Calculated properties

Na₄B₂O₅ in C2/c, #15 ((100)-plane biaxial strain: +2%) was studied in HSE06@PBE, where its calculated band gap equals 5.22 eV.
lanthanum orthoantimonate in Cmc2₁, #36 was studied in GGA-PBE, where its energy of formation equals -2.36 eV per atom.
ordered Sr₀.₅Ca₀.₅Te in P4/mmm, #123 was studied in rVV10, where its hole mass (harmonic mean over directions) equals 0.322 m_e, its shear modulus (Hill average) equals 22.74 GPa, its Young's modulus (Hill average) equals 56.52 GPa, its elastic constant C11 equals 65.24 GPa and its elastic constant C12 equals 32.34 GPa.
GeSnO3 in Amm2 was studied in RPBE, where its hole mass (harmonic mean over directions) equals 1.798 m_e.
In the lab, SrAl4O7 (C2/c) shows a volume of 13.03 Å³/atom (diffraction). Within rigid-ion Morse (force field), strontium dialuminate in C2/c, #15 is found to have a volume of 12.5 Å³ per atom.
In experiments on unstrained PbF2 (Fm-3m), the band gap is 5.84 eV (298 K, reflectance). beta-lead difluoride ((111)-plane biaxial strain: -1.5%) was studied in GGA-PBE, where its calculated smallest direct gap equals 4.557 eV.
Experimentally, SiO2 (amorphous) has an electronic permittivity of 2.25. Experimentally, SiO2 (quartz) has a refractive index of 1.544 (at 589 nm, uniaxial crystal). Experimentally, SiO2 (quartz, P3121) has a size of the birefringence of 0.00911 (single crystal, at 589 nm). Within GGA-PBEsol, SiO2 in P6522 is found to have a lowest optical phonon at the zone centre (negative if imaginary) of -54.06 cm⁻¹, a mean electronic relative permittivity of 2.006, a long-wavelength refractive index (mean over directions) of 1.416 and a birefringence (extraordinary less ordinary index) of 0.005.
BaAu2 in P6/mmm was studied in GGA-PBEsol (remark: doubtful), where its density of states within about 0.2 eV of the Fermi level equals 0.315 states/eV per atom.
indium gallium aluminum arsenide (In₃Ga₄AlAs₈) in Pm, #6 (constrained to the In₃Ga₄AlP₈ lattice) was studied in HSE06+D3(BJ)-ATM, where its calculated band gap equals 1.45 eV.
Experiment gives Si (Fd-3m) a volume of 20.02 Å³/atom (300 K, diffraction). bcc silicon was studied in SCC-DFTB (tight binding), where its volume equals 16.7 Å³ per atom.
Within GGA-PBEsol, Ti₃C₂Ge in P6₃/mmc, #194 is found to have an energy of formation of -0.94 eV per atom.
Within GGA-PBEsol, PbAs₂O₆ in P3̄1m, #162 is found to have a volume of 12.8 Å³ per atom.
Within GGA-PBE, AgCu₄As₃S₄ in Pm, #6 (external pressure of 4 GPa) is found to have a volume of 18.5 Å³ per atom.
Within GGA-PBEsol, HfTi3Si2Ge2 in Pm is found to have a shortest distance from Ti to its first shell of neighbours of 2.550 Å and a longest distance from Ti to its first shell of neighbours of 2.923 Å.
Within PET-MAD-S 1.6 (machine-learned potential), Ga2Al2B3As7 in I-4m2 (+2.4% uniaxial strain along [100], other dimensions held) is found to have an energy relative to the unstrained cell of 5.558 meV/atom and a uniaxial stress, positive in tension of 3.859 GPa.
Within GGA-PBEsol, GeSiAs₂O in Cc, #9 ((100)-plane biaxial strain: -1.2%) is found to have a calculated band gap of 0.62 eV.
Mg3Ni3As4 in P-43m was studied in GGA-PBEsol (remark: without LO-TO splitting), where its top optical phonon equals 295 cm⁻¹.
A sheet of NiClI (+1% biaxial strain in its plane) was studied in GGA-PBEsol, where its mean distance to the nearest neighbour equals 2.513 Å, its height between the outermost atoms equals 2.741 Å, its shortest distance from Cl to its first shell of neighbours equals 2.446 Å and its longest distance from Cl to its first shell of neighbours equals 2.446 Å.
CaMgNH in C2 was studied in PET-OMat-S (machine-learned potential), where its shear modulus (Hill average) equals 50.75 GPa, its Young's modulus (Hill average) equals 122.2 GPa, its highest zone-centre vibration of the computed cell equals 1022 cm⁻¹, its energy relative to the I-4m2 order equals -75.69 meV/atom, its Poisson's ratio (Hill average) equals 0.204 and its longitudinal speed of sound in a polycrystal equals 7.443 km/s.
Within GGA-PBE, bismuth-IV ((001)-plane biaxial strain: -0.5%) is found to have a longest distance from Bi to its first shell of neighbours of 3.774 Å and a strain normal to the (001) plane of 0.401 %.
Measurements on CuI (F-43m) find a static permittivity of 6.5 (experimental value quoted from Hanson et al.). Within PBEsol+D3(BJ), marshite (cuprous iodide) (remark: doubtful) is found to have a static permittivity of 7.5.
scandium indium aluminum nitride (Sc₂In₂Al₃N₇) in R3m, #160 ((0001)-plane biaxial strain: -3%) was studied in r²SCAN, where its hole mass (harmonic mean over directions) equals 0.620 m_e, its energy relative to the unstrained cell equals 34.63 meV/atom and its mean in-plane stress, positive in tension equals -18.34 GPa.
Within GGA-PBE, zirconium vanadium sulfide (ZrVS₄) in P3̄m1, #164 is found to have a net moment of 0.17 μB per atom.
Ge₂Ga₂Se₅ in P3̄m1, #164 was studied in PET-OMat-S (machine-learned potential) (remark: doubtful: it includes the strain energy of another functional's geometry), where its energy of formation equals -0.33 eV per atom.